Simulation summary

| crystal | symmetry | case | experiment | method | remark | net magnetic moment [μB per atom] |
|---|---|---|---|---|---|---|
| As4 Fe1 Li4 Mn3 O16 | Pm | - | - | PBE+U | not the ground state | 0.68 |
| Cr2 Se4 Zn1 | Fd-3m | - | saturation moment per atom 0.8571 μB (spinel, 2 K, magnetisation) | PBE | - | 0.86 |
| Hf2 O8 Ti1 V1 | C222 | - | - | r2SCAN | - | 0.08 |
| B2 CoFe | Pm-3m | - | saturation moment per atom 2.4 μB (nearly complete atomic order) | PBE | - | 2.27 |
| vanadium dioxide | - | (100)-cut slab, with a thickness of about 9 Å | - | LDA | - | 0.32 |
| Ag2 Co5 | C2/m | - | - | r²SCAN+rVV10 | - | 1.32 |
| L10 NiPt | P4/mmm | - | NiPt (disordered, Fm-3m): saturation moment per atom 0.25 μB (disordered, vibrating sample magnetometer) | LDA | - | 0.51 |
| PtPd2Ni | R3m | - | - | LDA | doubtful | 0.23 |